First-principles data

[PET-OMAD-S (machine-learned potential)] Ga3As2Sb (P3m1): GH = 34.08 GPa, E_VRH = 85.11 GPa, elastic stiffness constant C11 = 106.6 GPa, elastic stiffness constant C12 = 33.13 GPa, elastic stiffness constant C13 = 27.90 GPa, elastic stiffness constant C33 = 116.8 GPa
[GFN1-xTB (tight binding)] monoclinic GeSi9 (Cm, monoclinic), at 3 GPa: theoretical lowest direct band-gap energy E_dir = 0.743 eV
[DFT (PBEsol)] In2GaP3 (P3m1): theoretical electronic band gap = 0.5 eV
[LAK] SnZnTe2, 2D slab, strained +3% along both in-plane axes: directionally averaged hole effective mass (harmonic mean) = 0.830 m0, strain energy Es = 15.31 meV atom⁻¹, average in-plane stress (tensile positive) = 1.861 N/m
[HSE06 hybrid DFT] monoclinic hafnium titanate (HfTiO4) (C2/m, monoclinic): theoretical electronic band gap = 4.3 eV [experimental value: HfTiO4 (orthorhombic, Pbcn): optical gap 3.42 eV (film, annealed, indirect allowed transition, XPS Hf:Ti 0.38:0.62, optical absorption)]
[DFT-LDA] orthorhombic GeSiCSn (Pmm2, orthorhombic): mean density of states in a window of roughly ±0.2 eV centred on EF = 0.296 states/eV per atom, average band velocity magnitude at EF = 8.024 10⁵ m/s
[PBE+U] monoclinic Co4MnSbO8 (C2/m, monoclinic): maximum site-projected spin moment = 3.900 μ_B
[r2SCAN+rVV10] monoclinic TaTi3Si4 (Pm, monoclinic) (remark: doubtful: it includes the strain energy of another functional's geometry): enthalpy of formation = -0.7 eV/atom
[HSE06 hybrid DFT] orthorhombic In3PAs2 (Pmm2, orthorhombic), biaxially strained by +1% in the (001) plane: theoretical electronic band gap = 0.6 eV [experimental value: unstrained In3PAs2 (alloy, F-43m): band gap 0.7 eV (0 K, transmission edge and photoluminescence)]
[PBE+D3(BJ)] cubic trilithium bismuthide (Fm-3m, cubic), uniaxially strained by -0.75% along [111]: theoretical lowest direct band-gap energy E_dir = 1.254 eV
[DFT (PBEsol)] cubic LiMo2O4 (Fd-3m, cubic): mean density of states in a window of roughly ±0.4 eV centred on EF = 0.466 states/eV per atom
[SevenNet-l3i5 (machine-learned potential)] orthorhombic AsTaO4 (Cmmm, orthorhombic): average volume per atom = 13 Å³ per atom
[rSCAN] cubic Cr3PtN (Pm-3m, cubic), treated as non-magnetic: mean density of states in a window of roughly ±0.4 eV centred on EF = 1.262 states/eV per atom
[DFT (PBEsol)] tetragonal FeCu3 (P4/mmm, tetragonal): average volume per atom = 11 Å³ per atom
[DFT (PBE)] hexagonal Mg2Bi (P6/mmm, hexagonal): average volume per atom = 26 Å³ per atom
[rev-vdW-DF2] rhombohedral Si7C6Ge (R3m, rhombohedral), at 2 GPa: average volume per atom = 12 Å³ per atom
[SevenNet-l3i5 (machine-learned potential)] cubic BaSrHfSnO6 (F-43m, cubic): average volume per atom = 14 Å³ per atom
[LDA+SOC] trigonal GaBNAs (P3m1, trigonal), at 1.5 GPa: mean density of states in a window of roughly ±0.2 eV centred on EF = 0.208 states/eV per atom
[DFT (PBE)] hexagonal scandium(III) nitride (ScN) (P63/mmc, hexagonal), starting from the P-3m1 structure: theoretical electronic band gap = 0.0 eV [experimental value: ScN (Fm-3m): band gap 0.9 eV]
[DFT-LDA] cubic tellurium (Te) (Pm-3m, cubic), biaxially strained by -2% in the (001) plane: theoretical density = 7.030 g cm⁻³, avg. NN distance rNN = 3.077 Å, shortest Te–neighbor distance in the first coordination shell = 3.077 Å, longest center-to-vertex distance in the Te coordination polyhedron = 3.183 Å, εzz (z normal to the (001) plane) = 1.379 % [experimental value: unstrained Te (hexagonal-rhombohedral, P3121): density 6.25 g/cm³]
[r2SCAN meta-GGA] hexagonal Ti4CrAlN2 (P-6m2, hexagonal), uniaxially strained by +0.5% along [0001]: mean density of states in a window of roughly ±0.2 eV centred on EF = 0.540 states/eV per atom, spin polarisation near the Fermi level = 13.17 %, maximum site-projected spin moment = 2.920 μ_B
[DFT-LDA] hexagonal boron nitride: average volume per atom = 9 Å³ per atom [experimental value: volume 9.04 Å³/atom (diffraction)]
[DFT (PBEsol)] MnSnO3 (R3c), -4.5% biaxial strain in the (0001) plane: length of lattice vector a = 5.126 Å, unit cell dimension c = 14.86 Å, theoretical density = 6.530 g cm⁻³, avg. NN distance rNN = 2.024 Å, shortest Sn–neighbor distance in the first coordination shell = 2.036 Å, longest center-to-vertex distance in the Sn coordination polyhedron = 2.123 Å
[r2SCAN meta-GGA] zirconium chloronitride (ZrNCl), 2D slab: frequency of the lowest Γ-point optical mode (negative values denote imaginary frequencies) = 120.9 cm^-1